monoclinic GeO8Si3 (space group C2), +1% biaxial strain in the (001) plane; rigid-ion Morse (force field); volume: 14.9 Å³ per atom
monoclinic AlIn3N4 (space group Cm), -1.5% biaxial strain in the (001) plane; GFN1-xTB (tight binding); volume: 15.8 Å³ per atom
trigonal CSiSnZr (space group P3m1); DFT (LDA); volume: 17.4 Å³ per atom
B2 PtTi (space group Pm-3m); MACE-MPA-0 (machine-learned potential); volume: 16.1 Å³ per atom [lab value: volume 16.26 Å³/atom (diffraction)]
orthorhombic Pb2S2SeSn (space group Imm2), +3% biaxial strain in the (001) plane; DFT-r2SCAN; volume: 27.8 Å³ per atom
tetragonal CeGa6Pd (space group P4/mmm), -3% biaxial strain in the (100) plane; DFT-PBEsol; volume: 17.7 Å³ per atom
tetragonal SSeZn2 (space group P-4m2); PET-MAD-S 1.6+D3(BJ) (machine-learned potential); volume: 20.8 Å³ per atom
B2 AlCo (space group Pm-3m), +1% uniaxial strain along [111]; MACE-MPA-0 (machine-learned potential); volume: 11.6 Å³ per atom
1T-PtSe2, +1% biaxial strain in the (0001) plane; vdW-DF-cx; volume: 20.8 Å³ per atom [lab value: unstrained PtSe2 (P-3m1): volume 20.18 Å³/atom (diffraction)]
monoclinic Ge5Si3 (space group Pm); MS2; volume: 21.8 Å³ per atom
3C-AlN, +2.4% uniaxial strain along [111]; DFT-PBE; volume: 10.9 Å³ per atom [lab value: unstrained AlN (P63mc): volume 10.43 Å³/atom (diffraction)]
tetragonal O2Zr (space group P42/nmc), +3.6% biaxial strain in the (001) plane; rigid-ion Morse (force field) (remark: doubtful); volume: 11.7 Å³ per atom [lab value: unstrained O2Zr (P42/nmc): volume 11.16 Å³/atom (diffraction)]
tetragonal AsCr4LiO8 (space group I-4m2), -0.5% biaxial strain in the (001) plane; PET-OMat-S (machine-learned potential); volume: 11.2 Å³ per atom
orthorhombic B3CoHf3Ru2 (space group Amm2), +2% biaxial strain in the (100) plane; MACE-MPA-0 (machine-learned potential); volume: 13.0 Å³ per atom
orthorhombic O8SiSn3 (space group Cmmm), at 5 GPa; rigid-ion Morse (force field); volume: 10.8 Å³ per atom
rhombohedral N2SiZn (space group R3m); DFT (LDA); volume: 10.2 Å³ per atom
monoclinic GeSi3W2 (space group P2/m); DFT-r2SCAN; volume: 13.8 Å³ per atom
TaCuS2 (space group P63mc), -3% biaxial strain in the (0001) plane; PET-OMAD-S (machine-learned potential); volume: 15.3 Å³ per atom
orthorhombic Cl4Li2Mn (space group Cmmm); PET-OMat-S (machine-learned potential); volume: 20.3 Å³ per atom
trigonal Cd2HgS2Se (space group P3m1), at 1.5 GPa; SevenNet-0+D3(BJ) (machine-learned potential); volume: 26.0 Å³ per atom
TiNbSi2 (space group R-3m); DFT-PBEsol; volume: 16.2 Å³ per atom
Sr3ZrTi2O9 (space group P-3m1); PET-OMAD-S (machine-learned potential); volume: 12.5 Å³ per atom
4H-CSi, +1.5% biaxial strain in the (0001) plane; revPBE; volume: 11.0 Å³ per atom [lab value: unstrained CSi (R3m): volume 10.36 Å³/atom (diffraction)]
monoclinic AlGa5P6 (space group Cm), +1% biaxial strain in the (001) plane; PET-OMAD-S+D3(BJ) (machine-learned potential); volume: 19.9 Å³ per atom